First-principles data

Compound, Space group, Case, measured, Theory, Remark, Result
vacancy-ordered double perovskite Cl6Rb2Sn, -, -, "formation enthalpy -1529 kJ/mol, or -1.761 eV/atom (powder, 298 K, solution calorimetry)", SevenNet-0 (machine-learned potential), -, formation energy -1.58 eV per atom
CrV, Pm-3m, -, -, r²SCAN, doubtful, enthalpy of mixing ΔH_mix with respect to pure Im-3m vanadium and Im-3m chromium -83.72 meV/atom
TlSe-type InTe2Tl(101) surface, -, t_film = 10.7 Å, -, GGA-PBE, -, electron affinity 4.02 eV
Ga2TeSe, P3m1, -, -, LDA, -, cell volume per atom 26.0 Å³ per atom